Computed values

SnSi3O8 (C2/m, monoclinic)
functional: PBE0@PBE
computed band gap: 6.22 eV

ScAlN2, (110)-oriented film, around 8 Å thick, {100} surface in the parent cubic setting, substitutional Ga on the outermost Sc sites
functional: RPBE
E_vac − E_VBM: 4.72 eV

WTiO4 (Cmmm), (010) surface, 10.4 Å film
functional: PBE
work function: 4.64 eV

MgZnHF3 (Cmcm), (110) surface, 9.0 Å film
functional: PBEsol
surface energy σ: 0.57 J m-2

MnCoPdNi (Pmm2, orthorhombic), (110) face, t_film = 4.2 Å
functional: PBE
work function: 4.55 eV

rhombohedral antimony(III) telluride (R-3m, rhombohedral), 2D form, 2-layer
functional: PBE+D3(BJ)
E_vac − E_VBM: 4.64 eV

Sc2CN (P4/mmm, tetragonal)
functional: MACE-MPA-0 (machine-learned potential)
volume per atom: 12.3 Å^3/atom

Sc3PO7 (R3m), F substituting for O (4-fold site), 3.57% F
functional: PBE
remark: doubtful
total spin magnetic moment of the cell: 0.000 μB
maximum site-projected spin moment: 0.000 μB

Ni2PAs (P-6m2), (11-20) surface, 7.0 Å film
functional: PBE
DOS within ~0.2 eV of EF: 0.434 states/eV per atom

HfZrSnGeO8 (Pmmm)
functional: r²SCAN
hole effective mass (harmonic mean over directions): 1.896 m0

MgTaNbO6 (P-42_1m, tetragonal), (100) face, t_film = 7.1 Å
functional: PBEsol
E_vac − E_CBM: 5.14 eV

HfZr2TiO8 (I-4, tetragonal), neutral zirconium vacancy (4-fold site), 24-atom cell, μi = μi(pure element)
functional: PBEsol
remark: doubtful: the run may have ended in a false, metastable or unconverged electronic or spin state
ΔEf: 15.21 eV

LaAl2Pb2 (P-3m1, trigonal)
functional: SevenNet-0 (machine-learned potential)
softest optical mode frequency at q = 0 (negative if unstable): 46.37 cm^-1

Rb2PbSnCl6 (P4/m, tetragonal)
functional: PBEsol
volume per atom: 32.5 Å^3/atom

beta-Sn (I41/amd), (100) surface, 8.9 Å film
functional: revPBE
DOS within ~0.2 eV of EF: 0.525 states/eV per atom

CdHgZnTe3 (P3m1, trigonal)
functional: PBEsol
bulk modulus K: 44 GPa

Co (cobalt), (001)-oriented film, roughly 9 Å in thickness, outermost Co sites occupied by Cu
functional: PBE
net spin moment: 0.96 Bohr magnetons per atom

MgZn2O3 (P2_1, monoclinic), neutral oxygen vacancy (site 3 of 3), 24-atom cell, μi = μi(pure element)
functional: MACE-MPA-0+D3(BJ) (machine-learned potential)
ΔEf: 4.39 eV

La2YLuO6 (P3m1)
functional: HSE06@PBE
remark: doubtful
computed band gap: 5.57 eV

hexagonal gallium(II) sulfide, 2D form, layer number N = 1
functional: PBE0@PBE
E_vac − E_VBM: 7.18 eV
experimental value: GaS (P63/mmc): ionisation energy 6.5 eV

SnPtS2Se2 (Pm), sheet, 2 layers
functional: PBE+D3(BJ)
average nearest-neighbor distance: 2.478 Å
height difference Δz between the highest and lowest atoms: 8.324 Å
average layer spacing d_avg: 5.398 Å

Hf2ZrTiS8 (C2/m, monoclinic), 2D form, layer number N = 1
functional: LDA
remark: doubtful
conduction-band effective mass: 0.48 m0

zinc-blende SiGe
functional: GFN1-xTB (tight binding)
volume per atom: 23.1 Å^3/atom

GeSc2SeTe3 (Imm2, orthorhombic)
functional: PBEsol
lattice parameter a: 5.710 Å
b-axis length: 5.802 Å
lattice constant c: 11.22 Å
ρ_calc: 5.576 g/cc
average nearest-neighbor distance: 2.755 Å
shortest interatomic distance: 2.590 Å

MnP-type palladium monogermanide
functional: r2SCAN+D3(BJ)-ATM
volume per atom: 16.0 Å^3/atom
experimental value: volume 15.75 Å³/atom (diffraction)

Si3GeSn2 (Imm2, orthorhombic), (100) face, 6.2 Å layer with hydrogen surface passivation
functional: LDA
E_vac − E_CBM: 3.76 eV

GaAlP2 (P-4m2)
functional: PET-OMat-S+D3(BJ) (machine-learned potential)
volume per atom: 20.2 Å^3/atom

Ag2CuSn (Pm, monoclinic), (010) face, t_film = 6.9 Å
functional: PBEsol
surface energy σ: 0.84 J m-2

Fe3Rh3SiGe2 (P-6)
functional: SevenNet-l3i5 (machine-learned potential)
volume per atom: 14.2 Å^3/atom

GaP (gallium phosphide) (R-3m, rhombohedral), neutral interstitial hydrogen atom, 28-atom simulation cell, Ga-rich chemical potentials
functional: LDA
ΔEf: 1.13 eV

Zr3WO8 (P-4m2)
functional: PBE
computed band gap: 0.00 eV

GeSi2 (P-1, triclinic), neutral germanium-on-silicon antisite (site 4 of 4), 24-atom simulation cell, Ge-rich chemical potentials
functional: TPSS
remark: doubtful: it includes the strain energy of another functional's geometry
ΔEf: 0.07 eV